Calculated properties

formula; space group; system; theory; remark; result; experiment
ZrSn2S4Se2; #8; biaxially strained by +1.5% in the (010) plane; HSE06+D3(BJ); -; "calculated minimum direct band gap 1.653 eV; strain energy per atom 2.672 meV atom⁻¹; mean biaxial stress (tension positive) 1.208 GPa"; -
ordered Hg0.6Zn0.4Te; #119; under uniaxial strain of -2.4% in the [001] direction; PET-OMAD-S+D3(BJ) (machine-learned potential); -; volume 30.5 Å3/atom; -
SrIr3B2; #191; -; DFT (LDA); without LO-TO splitting; maximum zone-center phonon frequency (no LO-TO splitting) 659 1/cm; -
low-pressure magnesium boronitride; -; biaxially strained by +1.5% in the (0001) plane; PET-MAD-S 1.6 (machine-learned potential); -; "strain energy per atom 3.407 meV atom⁻¹; mean biaxial stress (tension positive) 2.860 GPa"; -
Li2BaTiO4; #121; under uniaxial strain of +0.75% in the [001] direction; rigid-ion Morse (force field); -; "strain energy per atom 0.207 meV atom⁻¹; uniaxial tensile stress (negative in compression) 0.656 GPa"; -
BaSr2Tl3S3Cl3; #8; biaxially strained by +1% in the (001) plane; DFT-PBEsol; without LO-TO splitting; maximum zone-center phonon frequency (no LO-TO splitting) 213 1/cm; -
Ca2O2Cl3; C2/m; -2% uniaxial strain along [100]; DFT-r2SCAN; -; "lattice parameter along the a axis 12.15 Å; lattice parameter b 4.061 Å; density ρ 2.408 g/cc; average distance from each atom to its closest neighbor 2.236 Å"; -
Ti4Zn; #139; biaxially strained by +2.4% in the (100) plane; DFT-HSE06; without LO-TO splitting; maximum zone-center phonon frequency (no LO-TO splitting) 258 1/cm; -
Hf4BN3; #221; -; DFT-HSE06; -; lowest zone-center optical phonon frequency (negative if imaginary) 151.5 1/cm; -
delta′-niobium(III) nitride; -; biaxially strained by +1% in the (11-20) plane; PET-OMat-S (machine-learned potential); without LO-TO splitting; maximum zone-center phonon frequency (no LO-TO splitting) 628 1/cm; -
YLu3S8; #1; -; DFT-PBEsol; -; directionally averaged hole effective mass (harmonic mean) 0.796 m_e; -
CdHgZn2S4; #8; -; PBEsol+D3(BJ); -; calculated minimum direct band gap 0.847 eV; -
lead monotelluride (PbTe); #194; biaxially strained by -2.4% in the (11-20) plane; MACE-MPA-0 (machine-learned potential); without LO-TO splitting; maximum zone-center phonon frequency (no LO-TO splitting) 100 1/cm; unstrained PbTe (rock salt, Fm-3m): highest zone-centre phonon = 18 cm⁻¹ (5 K, optical spectroscopy)
CdInGaSe2Te2; #5; under uniaxial strain of -1.2% in the [001] direction; MACE-MPA-0 (machine-learned potential); -; volume 32.4 Å3/atom; -
Cd6Se3TeS2; #157; -; PET-MAD-S 1.6 (machine-learned potential); -; "G_VRH 14.37 GPa; Hill-averaged Young's modulus 39.32 GPa; Γ-point frequency of the computational cell's topmost phonon branch 270.4 1/cm; excess enthalpy over a mechanical mixture of P3m1 Cd2SeTe and P3m1 Cd2SeS -2.404 meV atom⁻¹; Poisson's ratio from the Hill-averaged bulk and shear moduli 0.368; vL (polycrystal) 3.587 km s⁻¹"; -
SrMgC4; #65; -; DFT (LDA); -; "mean high-frequency relative permittivity 3.677; isotropically averaged refractive index n(λ → ∞) 1.917"; -